r2SCAN meta-GGA predicts that the Ti-Cu compound Ti₃Cu₂ (space group I4/mmm, #139) (remark: without LO-TO splitting) has a top optical phonon of 294 cm-1. HSE06 hybrid DFT predicts that TiNiSb (space group P4/nmm) (remark: without LO-TO splitting) has a top optical phonon of 249 cm-1. PET-OMat-S (machine-learned potential) gives the La-Ga-Al compound LaGaAl (space group P6₃/mmc, #194) (remark: without LO-TO splitting) a top optical phonon of 319 cm-1. PET-OMat-S (machine-learned potential) predicts that Ti₃As₄ (titanium arsenide) (space group Pnma, #62) (remark: without LO-TO splitting) has a top optical phonon of 285 cm-1. DFT (PBEsol) gives the Y-Ag-Ga compound Y₂AgGa (space group Amm2, #38) (remark: without LO-TO splitting) a top optical phonon of 187 cm-1. PET-OMAD-S (machine-learned potential) gives the Ti-Co-Ni-Al compound Ti₂Co₃NiAl₆ (space group I4mm, #107) (3 GPa) (remark: without LO-TO splitting) a top optical phonon of 393 cm-1. HSE06 hybrid DFT predicts that MgMnTeO₆ (space group P312, #149) (remark: not the ground state; without LO-TO splitting) has a top optical phonon of 725 cm-1. WC predicts that Ag₂CuSbS₄ (space group I4̄2m, #121) (remark: without LO-TO splitting) has a top optical phonon of 302 cm-1. PET-OMat-S (machine-learned potential) gives wurtzite BP (space group P63mc) (-1.6% uniaxial strain along [11-20]) (remark: without LO-TO splitting) a top optical phonon of 815 cm-1. In experiments on unstrained BP (zinc blende, F-43m), the highest zone-centre phonon is 794 cm⁻¹ (300 K, Raman scattering). DFT-LDA predicts that SrAlF6 (space group Fm-3m) (on the lattice of CaAlF6) (remark: without LO-TO splitting) has a top optical phonon of 756 cm-1. DFT (PBEsol) gives ordered Sn₀.₅Ge₀.₄Si₀.₁ (space group R3m, #160) (remark: without LO-TO splitting) a top optical phonon of 331 cm-1. DFT (PBEsol) predicts that Au₂Ni₂SnSb (gold nickel tin antimonide) (space group I4mm, #107) (remark: without LO-TO splitting) has a top optical phonon of 201 cm-1.